First-principles data

AuVO3 (Cm, No. 8) by r²SCAN => V/N 15.8 Å3/atom
ZrNb2Si2C5 (R3m) by HISS => V/N 12.9 Å3/atom
K6Hg3O (C2/m, No. 12), at 2 GPa by r²SCAN => V/N 31.2 Å3/atom
ScNb2Al4 (I4/mmm, No. 139) by MS2 => V/N 17.8 Å3/atom
NS (sulfur mononitride) (P2_1/c, No. 14), at 6 GPa by PET-OMat-S+D3(BJ) (machine-learned potential) => V/N 13.4 Å3/atom
WAlO4 (Cmmm, No. 65), +1% biaxial strain in the (001) plane by LDA => V/N 9.9 Å3/atom; vs measured: unstrained WAlO4 (C2/m): volume = 9.78 Å³/atom (diffraction)
BaPdCuGa (R3m, No. 160), -3% biaxial strain in the (0001) plane by r2SCAN+SOC => V/N 22.4 Å3/atom
RuRh2Ga3 (P4/mmm, No. 123) by PET-OMat-S (machine-learned potential) => V/N 13.9 Å3/atom
PdIn2 (Fm-3m, No. 225) by PET-OMAD-S (machine-learned potential) => V/N 21.4 Å3/atom
CaZnGa2Al (I-4m2, No. 119), -1.5% biaxial strain in the (001) plane by GGA-PBEsol => V/N 18.3 Å3/atom
V3Ni2 (I4/mmm, No. 139), +2% uniaxial strain along [001] by HSE06 => V/N 11.9 Å3/atom
Al2S3 (aluminium sulfide) (R-3, No. 148) by PET-OMAD-S+D3(BJ) (machine-learned potential) => V/N 16.9 Å3/atom
Sn5Ge4Si (Imm2, No. 44), at 2 GPa by r2SCAN+SOC => V/N 27.4 Å3/atom
MgZn4 (I4/m, No. 87) by LDA => V/N 14.9 Å3/atom
BiAs3S6 (Pmc2_1, No. 26) by rVV10 => V/N 23.8 Å3/atom
normal spinel magnesium aluminum oxide by r²SCAN => V/N 9.4 Å3/atom; vs measured: volume = 9.45 Å³/atom (diffraction)